Simulation summary

DFT-PBE gives Cu2Ni2Co (R3m, rhombohedral) (+0.5% (0001) biaxial strain) a volume of 11.4 Å³ per atom. DFT (r2SCAN) gives hexagonal InN (pressurized to 3 GPa) a volume of 15.3 Å³ per atom. Measurements on InN (P63mc) at ambient pressure find a volume of 15.39 Å³/atom (diffraction). DFT-PBEsol gives AlInScN3 (I4mm, tetragonal) (uniaxial strain ε = +2% along [110]) a volume of 11.0 Å³ per atom. DFT-PBEsol predicts that Ti2ZrHfO8 (Cmm2, orthorhombic) (uniaxial strain ε = -0.5% along [100]) has a volume of 11.4 Å³ per atom. AM05 predicts that Ti (Im-3m) has a volume of 16.7 Å³ per atom. When it is measured, the volume is 17.68 Å³/atom (298 K, diffraction). DFT-PBE predicts that K4Cs (C2/m, monoclinic) has a volume of 81.6 Å³ per atom. MACE-MPA-0 (machine-learned potential) gives GeSi4C4Sn (P3m1, trigonal) (remark: doubtful: it relaxed to a cell whose proportions differ from the given one's by over 8%) a volume of 13.4 Å³ per atom. SevenNet-l3i5 (machine-learned potential) predicts that wurtzite HgTe has a volume of 37.0 Å³ per atom. When HgTe (F-43m) is measured, the volume is 33.50 Å³/atom (diffraction). PBE+D3(BJ) gives AlB3N4 (P-6m2, hexagonal) a volume of 10.7 Å³ per atom. PET-MAD-S 1.6 (machine-learned potential) gives TiMoCN (P3m1) a volume of 10.3 Å³ per atom. PBE+U gives Ir2SmGdB8 (I4/mmm, tetragonal) a volume of 11.3 Å³ per atom. CHGNet 0.3.0 (machine-learned potential) gives orthorhombic tridymite (SiO2) (C222_1, orthorhombic) (uniaxial strain ε = +1.5% along [010]) a volume of 16.0 Å³ per atom. In experiments on unstrained SiO2 (C2221), the volume is 15.08 Å³/atom (diffraction). MACE-MPA-0+D3(BJ) (machine-learned potential) gives CdCs2S2O6 (R-3m, rhombohedral) (pressurized to 6 GPa) a volume of 16.2 Å³ per atom. DFT (LDA) predicts that stannite SnCdCu2Se4 (pressurized to 2 GPa) has a volume of 22.8 Å³ per atom. Measurements on SnCdCu2Se4 (I-42m) at ambient pressure find a volume of 24.26 Å³/atom (diffraction). PET-OMAD-S+D3(BJ) (machine-learned potential) gives SnPtS4 (P-3m1) (+2.25% biaxial strain in the (0001) plane) (remark: doubtful: it relaxed to a cell whose proportions differ from the given one's by over 8%) a volume of 18.4 Å³ per atom. DFT-PBEsol gives LiGaO2 (Pna21) (-1% uniaxial strain along [010]) a volume of 10.7 Å³ per atom. When unstrained LiGaO2 (Pna21) is measured, the volume is 10.75 Å³/atom (diffraction).